Co1 H6 Na1 Pb1 in F-43m
functional: MACE-MPA-0 (machine-learned potential)
formation energy from the elements: -0.07 eV atom⁻¹

O6 P1 Sb1 Sc2 in R3m
functional: LAK
harmonic mean of the directional hole effective masses: 4.780 m0

Al1 Mg2 Na1 S3 Se1 in Cm, +2% biaxial strain in the (010) plane
functional: PET-OMat-S (machine-learned potential)
cell volume per atom: 24.6 Å³/atom

W2CrSe4Te2 in P3m1
functional: rev-vdW-DF2
remark: doubtful
average electron effective mass: 1.78 m0

Al1 Te1 Zr3 in Cmcm
functional: LDA
calculated VBM–CBM gap: 0.00 eV

Fe2CoPd9 in P4/mmm, +2.25% shear strain between [001] and [100]
functional: r2SCAN
net magnetization: 1.01 μ_B/atom

Pd2 Si2 Ti1 Zr1 in P-4m2
functional: SevenNet-l3i5 (machine-learned potential)
formation energy from the elements: -0.70 eV atom⁻¹

Ba1 Ge1 S4 Sr1 in P2<sub>1</sub>/m, -0.8% uniaxial strain along [100]
functional: PBEsol
cell volume per atom: 25.7 Å³/atom

C<sub>10</sub>H<sub>8</sub>Br<sub>2</sub>Cl<sub>2</sub>N<sub>2</sub>Pd in P-1, at 1 GPa
functional: r2SCAN+D3(BJ)-ATM
calculated direct gap E<sub>g</sub>,dir: 2.783 eV

O4 Rb1 Re1 in I4<sub>1</sub>/a, +1% biaxial strain in the (100) plane
functional: PBEsol
static dielectric constant κ: 5.4

TiMnPt2 in P4/mmm
functional: LDA (VWN)
DOS within ~0.2 eV of E<sub>F</sub>: 0.786 states/eV per atom
Fermi-surface average of v<sub>F</sub>: 3.480 10⁵ m/s
spin polarisation near the Fermi level: -32.12 %
maximum site-projected spin moment: 2.757 Bohr magnetons

gamma′-Co<sub>4</sub>N, at 16 GPa
functional: r2SCAN
DOS within ~0.2 eV of E<sub>F</sub>: 0.986 states/eV per atom
spin polarisation near the Fermi level: -79.64 %
maximum site-projected spin moment: 2.064 Bohr magnetons
measured: Co4N (Pm-3m): ordered moment 1.48 μB (film, for Co, 300 K, XMCD)

C<sub>6</sub>H<sub>8</sub>N<sub>8</sub>S<sub>8</sub> in C2/m, at 3 GPa
functional: HISS
calculated VBM–CBM gap: 0.00 eV

Br1 Cl3 Ta1 in C2/m
functional: rVV10
frequency of the lowest Γ-point optical mode (negative values denote imaginary frequencies): 34.99 1/cm

Sb8Se9 in R-3m, -1% biaxial strain in the (0001) plane
functional: HSE06
calculated VBM–CBM gap: 0.00 eV

Co1 Nb1 Ni4 in F-43m
functional: GAM
cell volume per atom: 12.1 Å³/atom

MgCd2Hg2Te5 in Imm2, +4.5% biaxial strain in the (001) plane, other dimensions held
functional: HSE06
mean distance to the closest neighbouring atom: 2.914 Å
shortest bond length from Mg to its first coordination sphere: 2.888 Å
maximum distance from Mg to its first-shell neighbors: 2.891 Å

In2Ga3Al2P7 in R3m
functional: MACE-MPA-0 (machine-learned potential)
cell volume per atom: 22.4 Å³/atom

Au2Ga in Fm-3m
functional: PBEsol
stiffness matrix element C44: 18.06 GPa
Poisson's ratio (Voigt–Reuss–Hill average): 0.461
aggregate compressional wave velocity V<sub>P</sub>: 3.121 km s⁻¹
transverse wave speed c<sub>T</sub> in a polycrystalline solid: 0.843 km s⁻¹
elastic Debye temperature θ<sub>D</sub>: 108.1 K

K2CdSi in Cmcm
functional: r2SCAN
remark: doubtful: the gap is so narrow that the bands may be inverted
average electron effective mass: 0.60 m0

Ga3 Mg2 Mn1 in R-3m
functional: SevenNet-l3i5 (machine-learned potential)
cell volume per atom: 16.7 Å³/atom

B1 Rh3 Ta1 in Pm-3m
functional: HSE06
DOS within ~0.2 eV of E<sub>F</sub>: 0.902 states/eV per atom

Cd1 Se1 Sn1 Te1 in P6<sub>3</sub>mc
functional: HSE06
calculated VBM–CBM gap: 0.79 eV

Ga2 N8 Sc3 Y3 in R3m
functional: HISS+SOC
cell volume per atom: 11.9 Å³/atom

Cd1 Se6 Sn5 in C2/m
functional: r2SCAN
remark: doubtful: the gap is so narrow that the bands may be inverted
harmonic mean of the directional hole effective masses: 0.154 m0

C3H3N3S3 in P-1, at 2 GPa
functional: HSE06+D3(BJ)
remark: doubtful: the cell may not be fully relaxed; without LO-TO splitting
highest phonon wavenumber at q = 0 (without LO–TO splitting): 3372 1/cm

Ca1 O5 Ti2 in P-1
functional: SevenNet-0 (machine-learned potential)
formation energy from the elements: -3.13 eV atom⁻¹

Ga2 Ge2 N1 Y2 in I4/mmm, at 7.5 GPa
functional: r2SCAN-L
calculated VBM–CBM gap: 0.00 eV

Bi1 Ga1 O6 Te1 in P312
functional: DD-r2SCANH
calculated VBM–CBM gap: 4.37 eV
measured: band gap 3.49 eV (298 K, UV-vis diffuse reflectance)

Re1 S6 Se2 Sn3 in Pm
functional: rev-vdW-DF2
net magnetization: 0.07 μ_B/atom

Hf2FeN in P63/mmc
functional: r2SCAN
net magnetization: 0.29 μ_B/atom

Pd2Co3Pt2Ni in I-4m2, +1.5% biaxial strain in the (100) plane
functional: HSE06
net magnetization: 1.14 μ_B/atom